DFT results

## lead sulfide [P6_3/mmc]
GW (G0W0 from LDA) results
computed band gap E_g: 2.13 eV
observed: PbS (phase not stated): band gap = 0.4 eV (195 K)

## RbSe4I [F-43m]
DFT (PBEsol) results
density of states within about 0.2 eV of the Fermi energy: 1.657 states/eV per atom

## bismuth cobalt oxide BiCo7O12 [Im-3]
PBE+U results
atomic volume: 9.3 Å3/atom

## SnSi3C4 [P-43m], -0.5% biaxial strain in the (111) plane
GW (G0W0 from PBE) results
computed minimum direct energy gap: 2.459 eV

## scandium gallium aluminum nitride ScGaAl2N4 [P-42m], [001]–[100] shear strain: +2.25%
SevenNet-l3i5+D3(BJ) (machine-learned potential) results
energy difference ΔE with respect to the unstrained lattice: 1.878 meV atom⁻¹
shear stress component: 2.304 GPa

## Ta3NbN4O4 [Cm], (100) biaxial strain, ε = -1%
DFT (PBE) results
average electron effective mass: 0.90 mₑ

## Pb2SnTe4 [Ama2]
AM05 results
atomic volume: 34.6 Å3/atom

## hexagonal lanthanum oxide, (10-10) biaxial strain, ε = +0.75%
PET-OMat-S (machine-learned potential) results
energy difference ΔE with respect to the unstrained lattice: 0.568 meV atom⁻¹
mean in-plane normal stress in the tension-positive convention: 0.723 GPa

## NaCl-type yttrium monosulfide
SevenNet-l3i5 (machine-learned potential) results
G_VRH: 29.78 GPa
isotropic Young's modulus in the Voigt–Reuss–Hill (VRH) scheme: 80.93 GPa
elastic tensor component C11: 197.6 GPa
elastic tensor component C12: 44.62 GPa
elastic tensor component C44: 13.87 GPa
Voigt-Reuss-Hill Poisson ratio ν_VRH: 0.359
observed: shear modulus = 48.88 GPa (NaCl type, polycrystal), Young's modulus = 125.5 GPa (single crystal, isotropic average of ultrasonic single-crystal elastic constants), C11 = 250 GPa, C12 = 20 GPa, C44 = 30 GPa, Poisson's ratio = 0.284 (NaCl type, polycrystal)

## Zn4SnSiO8 [F-43m]
rigid-ion Morse (force field) results
remark: without LO-TO splitting
highest Γ-point phonon frequency: 918 cm-1

## ruthenium cobalt nickel silicide RuCo2Ni2Si10 [R-3m], (0001) biaxial strain, ε = +1%
SevenNet-0 (machine-learned potential) results
energy difference ΔE with respect to the unstrained lattice: 0.823 meV atom⁻¹
mean in-plane normal stress in the tension-positive convention: 0.927 GPa

## Mn-Co-Pt-Pd compound MnCoPtPd [Pmm2], -1.5% axial strain in the [100] direction
PET-OMat-S (machine-learned potential) results
energy difference ΔE with respect to the unstrained lattice: 2.007 meV atom⁻¹
uniaxial tensile stress (negative in compression): -3.075 GPa

## Rb2NaSbCl6 [Fm-3m], constrained to the Rb2CuSbCl6 lattice
WC results
computed band gap E_g: 2.95 eV

## ZrPdSn [F-43m]
DFT (PBEsol) results
computed minimum direct energy gap: 1.025 eV

## rutile TiO2 [P42/mnm]
DFT (PBE) results
atomic volume: 10.7 Å3/atom
observed: volume = 10.39 Å³/atom (diffraction)

## RuPBr [P-6m2], at 1.5 GPa
HSE03 results
net spin moment: 0.57 μ_B/atom